FePt2Ni9 (space group P4/mmm, tetragonal) ((110)-plane biaxial strain: +1%) was studied in DFT-PBEsol, where its DOS near EF (about ±0.4 eV) equals 1.275 states/eV per atom, its spin polarization near the Fermi level equals -51.10 %, its largest on-site spin moment equals 2.841 Bohr magnetons, its energy relative to the unstrained structure equals 2.858 meV/atom and its mean in-plane normal stress in the tension-positive convention equals 4.259 GPa.
Within SevenNet-0 (machine-learned potential), GaBP2 (space group P3m1, trigonal) is found to have an elastic modulus C44 of 38.94 GPa.
Pt2NiCuAl5 (space group P3m1) (at 4.5 GPa) was studied in DFT-PBEsol, where its cell volume per atom equals 15.6 Å³ per atom.
Within DFT-PBEsol, Ga2Al4As3Sb3 (space group Cm, monoclinic) ((100)-plane biaxial strain: +0.75%) is found to have a largest Sb–ligand distance in the first coordination shell of 2.679 Å and an εzz (z normal to the (100) plane) of -0.749 %.
Li3Pb (space group Fm-3m, cubic) was studied in revPBE+D3(BJ), where its cell volume per atom equals 16.6 Å³ per atom. In the lab, Li3Pb (Fm-3m) shows a volume of 18.69 Å³/atom (diffraction).
FeCoF4 (space group Cmmm) (-1.6% uniaxial strain along [010]) was studied in DFT-PBE, where its largest on-site spin moment equals 3.623 Bohr magnetons.
AlMoCo6 (space group P-6m2, hexagonal) (+1.6% equibiaxial strain in (11-20), other strain components zero) was studied in DFT-PBE, where its net magnetization equals 0.63 μ_B/atom.
Within DFT-HSE06, Cr5Te8 (space group P-3m1, trigonal) (at a pressure of 2 GPa) is found to have a net magnetization of 1.13 μ_B/atom. When CrTe1.6 (alloy, C2/m) at ambient pressure is measured, the saturation moment per atom is 0.9231 μB (saturation magnetization).
Within DFT-PBE, HfZrMo4N6 (space group R3, rhombohedral) ((0001)-plane biaxial strain: -0.8%) is found to have a DOS near EF (about ±0.4 eV) of 0.404 states/eV per atom, an energy relative to the unstrained structure of 2.714 meV/atom and a mean in-plane normal stress in the tension-positive convention of -4.907 GPa.
Within DFT (LDA), In2GaP3 (space group Cmc2_1, orthorhombic) is found to have a calculated band gap Eg of 0.66 eV.
Within DFT-HSE06, Pb2STe (space group P3m1, trigonal) is found to have a calculated band gap Eg of 1.50 eV.
Within WC, rutile FeF2 is found to have a calculated band gap Eg of 0.52 eV.
Within DFT-PBE, cubic SrSnO3 (space group Pm-3m) (remark: doubtful) is found to have a mh* (harmonic average over directions) of 1.033 m0.
K2SnCl6 (space group Fm-3m, cubic) (uniaxial strain ε = +2.4% along [110]) was studied in DFT (LDA) (remark: doubtful), where its mh* (harmonic average over directions) equals 1.116 m0.
Within DFT-PBEsol, LiCu2P2 (space group I4/mmm, tetragonal) is found to have a calculated band gap Eg of 0.00 eV.
TiSiO4 (space group Cmmm, orthorhombic) was studied in DFT (LDA), where its mh* (harmonic average over directions) equals 1.661 m0.
Within HSE06@PBE, Ba2LaTaO6 (space group R-3, rhombohedral) ((0001)-plane biaxial strain: +2%) is found to have a calculated minimum direct band gap of 5.261 eV.
Within DFT-PBE, InGa2AlO6 (space group R3, rhombohedral) (uniaxial strain ε = +2% along [0001]) is found to have a length of lattice vector a of 5.099 Å, a lattice constant c of 14.02 Å, a density ρ of 5.954 g cm⁻³, a mean nearest-neighbour distance of 1.952 Å, a shortest O nearest-neighbour distance of 1.894 Å and a largest O–ligand distance in the first coordination shell of 2.165 Å.
PbBi2RuO6 (space group R32, rhombohedral) (at a pressure of 6 GPa) was studied in SevenNet-0 (machine-learned potential), where its cell volume per atom equals 15.6 Å³ per atom.
PbGe3 (space group P-4m2, tetragonal) was studied in DFT-PBEsol, where its DOS near EF (about ±0.2 eV) equals 0.115 states/eV per atom.
Within optB88-vdW, LaOH (space group Fddd, orthorhombic) (at a pressure of 6 GPa) is found to have a cell volume per atom of 16.5 Å³ per atom.
Cd5Zn3S8 (space group Cm, monoclinic) was studied in MACE-MPA-0+D3(BJ) (machine-learned potential) (remark: without LO-TO splitting), where its highest optical phonon frequency at Γ equals 321 cm^-1.
Zn2SSe (space group P-4m2, tetragonal) was studied in DFT-PBEsol (remark: doubtful: it includes the strain energy of another functional's geometry), where its energy per atom referenced to the P3m1 structure equals -6.07 meV/atom.
BiRuO3 (space group R3c, rhombohedral) (uniaxial strain ε = -4.5% along [0001]) was studied in DFT-PBEsol, where its cell volume per atom equals 11.5 Å³ per atom.
CdMnS2 (space group Cm, monoclinic) (uniaxial strain ε = +2.4% along [100]) was studied in DFT-PBE, where its CBM effective mass equals 0.24 m0.
Within DFT (LDA), InGa3Te4 (space group P3m1, trigonal) is found to have a ΔEf of -0.29 eV per atom.
hcp Ir ((0001)-plane biaxial strain: +1%) was studied in LAK, where its cell volume per atom equals 14.9 Å³ per atom. Experimentally, unstrained Ir (Fm-3m) has a volume of 14.15 Å³/atom (diffraction).
Fe4AsP (space group P2_1/m, monoclinic) (FM ordering) was studied in DFT-PBE, where its length of lattice vector a equals 6.541 Å, its lattice parameter b equals 3.588 Å, its lattice constant c equals 6.925 Å, its density ρ equals 7.516 g cm⁻³, its mean nearest-neighbour distance equals 2.275 Å and its conventional unit-cell parameter β equals 116.5 deg.
Within r2SCAN+rVV10, SbFeO3 (space group R3m, rhombohedral) (uniaxial strain ε = +1.5% along [0001]) is found to have a net magnetization of 0.00 μ_B/atom.
SrBi (space group Cmcm, orthorhombic) was studied in DFT-r2SCAN, where its density ρ equals 6.610 g cm⁻³, its mean nearest-neighbour distance equals 3.436 Å, its length of lattice vector a equals 4.836 Å, its lattice parameter b equals 12.77 Å, its lattice constant c equals 4.825 Å and its average of the 9 shortest interatomic distances from the Bi site equals 3.532 Å.
Within PBE+D3(BJ), W3MoS2Se6 (space group P3m1) is found to have a cell volume per atom of 19.1 Å³ per atom.
MgHgZn2O4 (space group Pm, monoclinic) was studied in RPBE, where its cell volume per atom equals 14.0 Å³ per atom.